Computed values

## aluminum phosphide (P-6m2)
r²SCAN+rVV10 results
remark: doubtful: it relaxed to a cell whose proportions differ from the given one's by over 8%
isotropic shear modulus μ (Hill approximation): 21.79 GPa
E_VRH: 57.15 GPa
C11: 198.1 GPa
C12: 133.5 GPa
C13: 15.06 GPa

## HgZn3S4 (P-4m2), (001)-plane biaxial strain: -1.2%
PBEsol results
remark: without LO-TO splitting
top zone-centre optical mode: 327 cm^-1

## LiLaRu2O6 (P4/mmm)
PBE results
near-Fermi-level density of states (DOS, window half-width ≈ 0.2 eV): 0.695 states/eV per atom
largest local magnetic moment (spin contribution): 0.371 μ_B

## Fe7Co (Immm)
MEAM (force field) results
bulk elastic modulus: 185 GPa

## ScGaO3 (C2/m)
SevenNet-0+D3(BJ) (machine-learned potential) results
lowest zone-centre optic mode frequency (negative when imaginary): 87.85 cm^-1

## PrBiSe2Cl2 (P4mm)
PBEsol+D3 results
largest local magnetic moment (spin contribution): 2.231 μ_B

## TaWCo6 (P-6m2), +2% biaxial strain in the (10-10) plane, other dimensions held
PBE results
average nearest-neighbour interatomic distance: 2.510 Å
shortest Ta–neighbor distance in the first coordination shell: 2.577 Å
longest Ta bond length in the first coordination shell: 2.626 Å

## NaCuSe (P4/nmm), (110)-plane biaxial strain: +0.8%
PET-MAD-S 1.6+D3(BJ) (machine-learned potential) results
remark: without LO-TO splitting
top zone-centre optical mode: 202 cm^-1

## Li18Si3Ge5 (P3m1)
PET-OMat-S (machine-learned potential) results
average volume per atom: 15.3 Å³/atom

## Au2P (Fd-3m)
PBEsol results
average volume per atom: 18.3 Å³/atom

## molybdenum
SCAN results
average volume per atom: 15.6 Å³/atom
experiment: volume 15.57 Å³/atom (diffraction)

## CoPtNi2Si4 (Pm), +1% biaxial strain in the (001) plane
r2SCAN results
average volume per atom: 12.7 Å³/atom

## rhombohedral bismuth selenide (R-3m)
vdW-DF-C09 results
calculated min. direct gap: 0.180 eV
experiment: band gap 0.22 eV (rhombohedral tetradymite, 10 K, luminescence)

## Cd2PI (R3m), (0001)-plane biaxial strain: +1.5%
PET-OMat-S+D3(BJ) (machine-learned potential) results
remark: without LO-TO splitting
top zone-centre optical mode: 298 cm^-1

## GeSi3 (P-4m2)
PBEsol results
lowest zone-centre optic mode frequency (negative when imaginary): 113.6 cm^-1

## InNbS3, sheet, +1.5% biaxial strain in its plane
PBE results
remark: doubtful
near-Fermi-level density of states (DOS, window half-width ≈ 0.2 eV): 0.380 states/eV per atom

## In2GeSiO7 (Cm)
r²SCAN+D3(BJ)-ATM results
remark: doubtful: it includes the strain energy of another functional's geometry
heat of formation: -2.20 eV atom⁻¹

## fcc Pm
optB88-vdW results
near-Fermi-level density of states (DOS, window half-width ≈ 0.2 eV): 1.383 states/eV per atom
average v_F: 4.509 10⁵ m/s
isotropic shear modulus μ (Hill approximation): 21.25 GPa
E_VRH: 54.72 GPa
C11: 59.35 GPa
C12: 34.67 GPa

## Fe3CoNi8 (P2/m), [001] axis strained uniaxially by +1.5%
LDA results
calculated bandgap: 0.00 eV

## Mg3Mn20P6 (Fm-3m)
PBE results
largest local magnetic moment (spin contribution): 1.890 μ_B

## TaMo6 (Fmmm), [010] axis strained uniaxially by +3%
PBE results
average volume per atom: 16.3 Å³/atom

## SnSi4C5 (Imm2), (001)-plane biaxial strain: -4.5%
HSE06@PBE results
calculated bandgap: 1.16 eV

## cubic strontium hafnate (Pm-3m)
LAK results
calculated min. direct gap: 4.901 eV
experiment: SrHfO3 (Pnma): band gap 6.1 eV (film, spectroscopic ellipsometry)

## Ge4SSe2Te (Pm)
rev-vdW-DF2 results
shortest Ge–neighbor distance in the first coordination shell: 2.408 Å
longest Ge bond length in the first coordination shell: 2.835 Å

## Cd2InN (Cmcm)
PBE results
remark: doubtful
calculated density: 6.975 g/cc
length of lattice vector a: 3.588 Å
b-axis length: 22.06 Å
c-axis lattice parameter: 4.256 Å

## B1 zirconium nitride
TPSS results
average volume per atom: 12.1 Å³/atom
experiment: volume 11.99 Å³/atom (diffraction)

## SnSe, sheet
PW91 results
CBM depth below vacuum: 3.45 eV

## YAlN2 (I41/amd)
PBEsol results
calculated bandgap: 1.04 eV

## Na2TiWO6 (R3), [11-20] axis strained uniaxially by -1%
PBE results
c-axis lattice parameter: 13.59 Å
calculated density: 5.344 g/cc
average nearest-neighbour interatomic distance: 1.964 Å
shortest O–neighbor distance in the first coordination shell: 1.831 Å
longest O bond length in the first coordination shell: 2.083 Å
average lateral strain: 0.344 %

## Al7N2P3As2 (Imm2), +1% uniaxial strain along [001]
PBEsol results
longest N bond length in the first coordination shell: 2.033 Å
average lateral strain: -0.322 %

## KMnCO3F (P-6m2)
r2SCAN results
remark: not the ground state
heat of formation: -2.07 eV atom⁻¹

## Ta3Nb3Si2 (R32)
PBEsol results
near-Fermi-level density of states (DOS, window half-width ≈ 0.2 eV): 1.139 states/eV per atom